Computed values

Within optPBE-vdW, calcium lead telluride (Ca$_{2}$PbTe$_{3}$) (space group Immm, #71) is found to have a volume of 34 Å³ per atom.
Within HSE06+D3, AuPS$_{2}$ (space group Cm, #8) (+0.8% uniaxial strain along [001]) is found to have a longest distance from S to its first shell of neighbours of 2.103 Å and a mean transverse strain of -0.239 %.
Within DFT-r2SCAN, Cd$_{2}$OSe (space group I$\bar{4}$2d, #122) is found to have a formation energy of -0.9 eV per atom.
Within DFT-r2SCAN, barium strontium chloride (Ba$_{2}$SrCl$_{6}$) (space group P$\bar{6}$2m, #189) is found to have a lattice constant a of 8.041 Å, a lattice constant c of 4.486 Å, a density of 3.801 g/cm³, a mean distance to the nearest neighbour of 3.109 Å, a shortest distance from Sr to its first shell of neighbours of 3.002 Å and a longest distance from Sr to its first shell of neighbours of 3.269 Å.
Within PET-OMat-S (machine-learned potential), Sn$_{3}$As$_{2}$Se$_{6}$ (space group P$\bar{3}$, #147) is found to have an elastic constant C44 of 19.40 GPa, a highest zone-centre vibration of the computed cell of 239.8 cm⁻¹, a Poisson's ratio (Hill average) of 0.331, a longitudinal speed of sound in a polycrystal of 3.039 km/s, a transverse speed of sound in a polycrystal of 1.529 km/s and an elastic Debye temperature of 166.1 K.
Within DFT-PBEsol, the Pt-Hg compound PtHg$_{5}$ (space group Cmmm, #65) is found to have a density of states within about 0.2 eV of the Fermi level of 0.427 states/eV per atom.
Within HISS, the La-Sc-Al compound LaScAl$_{2}$ (space group Fm$\bar{3}$m, #225) (on the lattice of LaScZn2) is found to have a calculated band gap of 0.0 eV.
Heusler HfPd2Sn (space group Fm-3m) (on the lattice of TiPd2Sn) was studied in DFT-r2SCAN, where its mean distance to the nearest neighbour equals 2.782 Å and its mean distance from the Hf site to its 8 nearest neighbours equals 2.782 Å.
NaGeO6I (space group P312) was studied in SevenNet-0 (machine-learned potential), where its volume equals 13 Å³ per atom.
indium bismuth tantalum oxide (InBiTa$_{2}$O$_{8}$) (space group P$\bar{1}$, #2) (-1.6% biaxial strain in the (001) plane) was studied in MACE-MPA-0 (machine-learned potential) (remark: without LO-TO splitting), where its highest zone-center phonon frequency equals 830 cm⁻¹.
Within DFT-PBEsol, cadmium zirconium oxide (Cd$_{2}$Zr$_{3}$O$_{8}$) (space group C2/m, #12) (-0.8% uniaxial strain along [001]) is found to have a static dielectric constant of 19.
Within HSE12s, Li (space group Im-3m) is found to have a volume of 21 Å³ per atom. In the lab, it shows a volume of 21.63 Å³/atom (293 K, diffraction).
cesium rubidium thallium chloride (Cs$_{2}$RbTlCl$_{4}$) (space group I4/mmm, #139) (-2% uniaxial strain along [001]) was studied in DFT-HSE06, where its volume equals 39 Å³ per atom.
Within DFT-PBEsol, the Mg-Nb-Ir compound MgNb$_{2}$Ir$_{3}$ (space group P4/mmm, #123) is found to have a volume of 15 Å³ per atom.
BaCdAsH (space group P4/nmm, #129) (on the lattice of BaMgAsH) was studied in DFT-HSE06, where its calculated smallest direct gap equals 1.550 eV.
Ag$_{3}$PS$_{4}$ (space group Pmn2$_{1}$, #31) (+1.5% biaxial strain in the (001) plane, other dimensions held) was studied in r2SCAN+D3(BJ)-ATM, where its energy relative to the unstrained cell equals 3.736 meV/atom and its mean in-plane stress, positive in tension equals 1.844 GPa.